Simulation summary

When cubic MgPt6Pd (Fm-3m) is calculated with SG4, the formation energy is -0.3 eV per atom. When monoclinic Cu2HgSiSeS3 (Cm) is calculated with PBEsol, the formation energy is -0.4 eV per atom. When trigonal HfSn2S5Se (P3m1) is calculated with RPA@r2SCAN (remark: doubtful: it includes the strain energy of another functional's geometry), the formation energy is -0.9 eV per atom. We ran r2SCAN on tetragonal Au2CuSi (P4/mmm) and found that its formation energy is 0.1 eV per atom. When CsCdSb (P63/mmc) is calculated with HSE06, the formation energy is -0.5 eV per atom. We ran PET-OMat-S (machine-learned potential) on Mg2NiAu4 (I4/mmm) and found that its formation energy is -0.4 eV per atom. We ran MS-PBEl on monoclinic Ga4SnO8 (C2/m) (remark: doubtful: it includes the strain energy of another functional's geometry) and found that its formation energy is -1.8 eV per atom. We ran SOGGA11 on rhombohedral BaRhAg2 (R3m) and found that its formation energy is -0.1 eV per atom. We ran PBEsol on tetragonal Ba2ZrS2Te2 (I4/mmm) and found that its formation energy is -1.8 eV per atom. We ran PET-MAD-S 1.6 (machine-learned potential) on tetragonal Pt4Si (I4/m) and found that its formation energy is -0.2 eV per atom. We ran HSE06 on Pd3In (Pm-3m) (remark: doubtful: it includes the strain energy of another functional's geometry) and found that its formation energy is -0.6 eV per atom. Experimentally, Pd3In (I4/mmm) has a formation enthalpy of -212.6 kJ/mol (powder, 320 K, liquid-tin solution calorimetry). We ran PBEsol on orthorhombic Sc2AlN3 (Pmmm) and found that its formation energy is -1.7 eV per atom. We ran PET-OMat-S (machine-learned potential) on rhombohedral Ti3NbRu (R3m) and found that its formation energy is -0.3 eV per atom. We ran r2SCAN+SOC on cubic Rb2NaZnF6 (Fm-3m) and found that its formation energy is -2.6 eV per atom. We ran PBEsol on Si3Ge2Sn (I-4m2) and found that its formation energy is 0.1 eV per atom. When LaCN2F (Cmcm) is calculated with PBEsol, the formation energy is -1.8 eV per atom. We ran HSE06 on La2LiCuZn4 (Amm2) and found that its formation energy is -0.3 eV per atom. We ran HSE06 on tetragonal BaCaSn (P4/nmm) (remark: doubtful: it includes the strain energy of another functional's geometry) and found that its formation energy is -0.8 eV per atom. When Ba2ZnSn (Fm-3m) is calculated with MS1, the formation energy is -0.5 eV per atom. When Pb3SrO4 (Cmmm) is calculated with MACE-MPA-0 (machine-learned potential), the formation energy is -1.5 eV per atom. We ran r2SCAN+D3(BJ) on orthorhombic Nb4N3 (Cmmm) and found that its formation energy is -1.1 eV per atom. When hexagonal MgAg6Al (P-6m2) is calculated with r2SCAN, the formation energy is -0.1 eV per atom. We ran HSE06 on trigonal GaAlNAs (P3m1) and found that its formation energy is -0.4 eV per atom. When orthorhombic NbPt (Pmma) is calculated with r2SCAN, the formation energy is -0.7 eV per atom.